DFT results

With G0W0 with spin-orbit coupling, we obtain for hexagonal TlPbBiF6 (space group P-6, hexagonal) a calculated electronic band gap of 5.5 eV.
Calculations on monoclinic Sr(NO2)2 (space group Cm, monoclinic) with hybrid DFT (HSE06) yield a calculated electronic band gap of 3.8 eV.
Calculations on CuAlS2 (space group P3m1) with hybrid DFT (HSE06) yield a calculated electronic band gap of 2.4 eV. As measured, CuAlS2 (I-42d) has a band gap of 3.45 eV.
With DFT (PBE), we obtain for La2PbBr (space group R-3m) a calculated electronic band gap of 0.0 eV.
Calculations on Ta2B (space group I4/m) (no spin) with DFT (PBE) yield a calculated electronic band gap of 0.0 eV. In the lab, Ta2B (C16 (Al2Cu type), I4/mcm) shows a band gap of 0 eV (a metal, no gap).
With PBE0, we obtain for tetragonal Na(ClO4)He4 (space group P-42m, tetragonal) a calculated electronic band gap of 8.6 eV.
With hybrid DFT (HSE06), we obtain for monoclinic Li2Mg2GeO5 (space group P21, monoclinic) a calculated electronic band gap of 5.4 eV.
Calculations on tetragonal CsMgP (space group P4/nmm, tetragonal) with DD-RSH-CAM with spin-orbit coupling yield a calculated electronic band gap of 2.3 eV.
With hybrid DFT (HSE06), we obtain for hexagonal manganese sulfide (space group P63mc, hexagonal) a calculated electronic band gap of 4.0 eV.
Calculations on orthorhombic Y2CdTe4 (space group Pnma, orthorhombic) with r2SCAN+rVV10 yield a calculated electronic band gap of 1.3 eV.
Calculations on tetragonal KMo2F6 (space group I4/mmm, tetragonal) with r2SCAN+U yield a calculated electronic band gap of 0.0 eV.
Calculations on triclinic Na4WO5 (space group P-1, triclinic) with DFT (PBE) yield a calculated electronic band gap of 3.5 eV.
With DD-r2SCANH, we obtain for zinc-blende aluminum phosphide a calculated electronic band gap of 2.6 eV. Measurements on AlP (F-43m) find a band gap of 2.43 eV (zincblende, 300 K, indirect).
Calculations on orthorhombic PbCdO2F2 (space group Fdd2, orthorhombic) with hybrid DFT (HSE06) yield a calculated electronic band gap of 1.1 eV.
Calculations on orthorhombic ruthenium(III) bromide (space group Pmmn, orthorhombic) with hybrid DFT (HSE06) yield a calculated electronic band gap of 1.1 eV.
With DD-r2SCANH with spin-orbit coupling, we obtain for orthorhombic K2PdTe2 (space group Immm, orthorhombic) a calculated electronic band gap of 1.1 eV.
With hybrid DFT (HSE06), we obtain for orthorhombic NaCaBN2 (space group Cmcm, orthorhombic) a calculated electronic band gap of 3.1 eV.
With DFT (r2SCAN), we obtain for monoclinic Li4ZnIrO6 (space group C2, monoclinic) a calculated electronic band gap of 0.7 eV.
With hybrid DFT (HSE06), we obtain for rhombohedral Ba2AuO2Cl (space group R-3m, rhombohedral) a calculated electronic band gap of 3.5 eV.
Calculations on orthorhombic mercury(I) oxide (space group C2221, orthorhombic) with r2SCAN+rVV10 yield a calculated electronic band gap of 0.5 eV.
With hybrid DFT (HSE06), we obtain for tetragonal Ba2OTe (space group P4/nmm, tetragonal) a calculated electronic band gap of 2.6 eV. As measured, Ba2OTe (P4/nmm) has an optical gap of 2.93 eV (for light polarised perpendicular to c, at an unstated temperature, by optical absorption, on a thin flake of a single crystal).
With r2SCAN+rVV10, we obtain for Y2CBr2 (space group P3m1) a calculated electronic band gap of 1.0 eV.
With DFT (PBE), we obtain for cubic LiIrIn2 (space group Fm-3m, cubic) a calculated electronic band gap of 0.0 eV.
Calculations on orthorhombic Cs2AuSF (space group Cmcm, orthorhombic) with hybrid DFT (HSE06) yield a calculated electronic band gap of 2.6 eV.
With r2SCAN+U, we obtain for CaMnO3 (space group Imma) a calculated electronic band gap of 1.3 eV. In experiments on CaMnO3 (Pnma), the optical gap is 1.55 eV (at room temperature, from the onset of optical conductivity).
Calculations on tetragonal SrCaRh4As4 (space group P4/mmm, tetragonal) with DFT (r2SCAN) yield a calculated electronic band gap of 0.0 eV.
Calculations on Mg3V2O8 (space group R-3m) with hybrid DFT (HSE06) yield a calculated electronic band gap of 5.0 eV. Measurements on Mg3V2O8 (Cmce) find an optical gap of 3.85 eV (fundamental absorption boundary, optical absorption).
With DFT (r2SCAN), we obtain for MgTiB (space group P63/mmc) (no spin) a calculated electronic band gap of 0.0 eV.
Calculations on orthorhombic KAlP2S6 (space group Fdd2, orthorhombic) with hybrid DFT (HSE06) yield a calculated electronic band gap of 3.7 eV.
With r2SCAN+rVV10, we obtain for tetragonal Rb4CrAsP2 (space group I4/m, tetragonal) a calculated electronic band gap of 0.0 eV.
With DFT (r2SCAN), we obtain for rhombohedral CsRbBr2 (space group R-3m, rhombohedral) a calculated electronic band gap of 4.9 eV.
With hybrid DFT (HSE06), we obtain for BaB2O3F2 (space group Pnc2) a calculated electronic band gap of 8.7 eV.